Simulation summary

At the HSE06 hybrid DFT level, Sc2Sr2O5 in Pbam shows a computed band gap of 4.3 eV. According to an optimally tuned hybrid with spin-orbit coupling, Ag2KSbS4 in I-42m has a computed band gap of 2.2 eV. At the r2SCAN meta-GGA level, TiLu2O5 in Cmcm shows a computed band gap of 3.4 eV. According to r2SCAN meta-GGA, AgSr3O4 in Pm-3m has a computed band gap of 0.0 eV. At the HSE06 hybrid DFT level, Bi4O7 in P-1 shows a computed band gap of 2.2 eV. Measurements on it find a band gap of 1.82 eV (powder, UV-vis diffuse reflectance). According to DD-r²SCANH with spin-orbit coupling, Sr4LiSi4N8F in P4nc has a computed band gap of 4.3 eV. At the r2SCAN meta-GGA level, α-Rh2As shows a computed band gap of 0.0 eV. At the HSE06 hybrid DFT level, Ti12Zr3HfBa16O48 in I4mm shows a computed band gap of 3.6 eV. According to HSE06 hybrid DFT, K2MgWO2(PO4)2 in P1 has a computed band gap of 4.8 eV. At the r2SCAN meta-GGA level, BaSi in Cmcm shows a computed band gap of 0.0 eV. According to HSEsol, Al7Ag8YTe16 in I-4 has a computed band gap of 2.1 eV. According to HSE06 hybrid DFT, PdZrSb in Pnma has a computed band gap of 0.0 eV. According to r2SCAN meta-GGA, BaMg6Zn4 in P-6m2 has a computed band gap of 0.0 eV. At the DD-RSH-CAM with spin-orbit coupling level, In2S3 in I41/amd shows a computed band gap of 2.2 eV. Experiment gives it a band gap of 2.1 eV. At the GW (G0W0@r²SCAN) level, CaO2 in I4/mmm (start: r²SCAN) shows a computed band gap of 6.4 eV. At the r²SCAN+rVV10 level, Pt2RbSe3 in R-3m shows a computed band gap of 1.1 eV. At the r2SCAN meta-GGA level, Al2BaO4 in Pnma shows a computed band gap of 3.5 eV. Experimentally, Al2BaO4 (P63) has an optical gap of 6.5 eV (roughly, at 10 K, by ultraviolet excitation spectroscopy, on a powder). According to G0W0 with spin-orbit coupling, ZnMg3Se4 in Pmn21 has a computed band gap of 4.1 eV. According to r²SCAN0, Pt6Ca8SbBF48 in R-3 (spin-unpolarized) has a computed band gap of 6.3 eV. At the HSE06 hybrid DFT level, HfBa7N6 in Pbcn shows a computed band gap of 2.1 eV. At the r²SCAN+rVV10 level, WGa11Se30 in P1 shows a computed band gap of 0.7 eV. At the revTPSS level, RuNb2B2 in P4/mnc shows a computed band gap of 0.0 eV. According to r2SCAN meta-GGA, BeSiP2 in I-42d has a computed band gap of 1.5 eV. According to HSE06 hybrid DFT, BaTe2F10 in C2/c has a computed band gap of 6.6 eV.